First-principles data

1. ordered Mg0.5Zn0.5O (P3m1, trigonal): PBEsol volume 11.8 Å³ per atom
2. Ga5InP5As (P1, triclinic): r2SCAN volume 21.7 Å³ per atom
3. anti-NiAs-type niobium mononitride: r2SCAN+D3(BJ) volume 10.5 Å³ per atom [measured: volume = 10.55 Å³/atom (diffraction)]
4. CrFeTe2 (P-3m1): SevenNet-l3i5 (machine-learned potential) volume 20.5 Å³ per atom
5. InCu3O2 (R-3m, rhombohedral): SevenNet-l3i5 (machine-learned potential) volume 15.5 Å³ per atom
6. vacancy-ordered double perovskite cesium hexabromoplatinate: PBE volume 37.5 Å³ per atom
7. TiOBr (Pmmn): rev-vdW-DF2 volume 17.9 Å³ per atom [measured: volume = 18.77 Å³/atom (diffraction)]
8. Si2GeN4 (P21/m, monoclinic): PET-OMat-S (machine-learned potential) volume 11.3 Å³ per atom
9. wurtzite CdS (P63mc): LDA volume 23.9 Å³ per atom [measured: volume = 25.12 Å³/atom (diffraction)]
10. Zn3InAl6 (P1, triclinic): MACE-MPA-0 (machine-learned potential) volume 17.4 Å³ per atom
11. PtPdSi2 (Pmc21, orthorhombic): PBEsol volume 14.7 Å³ per atom
12. AgGaO2 (P3m1): MACE-MPA-0 (machine-learned potential) volume 13.9 Å³ per atom [measured: AgGaO2 (Pna21): volume = 13.59 Å³/atom (293 K, diffraction)]
13. Nb2CN (Pnnm, orthorhombic): PBE volume 11.0 Å³ per atom
14. Zn4S3Te (P3m1): Stillinger-Weber (force field) volume 22.2 Å³ per atom
15. Si2CGe (R3m, rhombohedral): PET-MAD-S 1.6 (machine-learned potential) volume 15.8 Å³ per atom
16. ordered Hf0.5Zr2.5CN2 (Pm, monoclinic): r2SCAN volume 12.3 Å³ per atom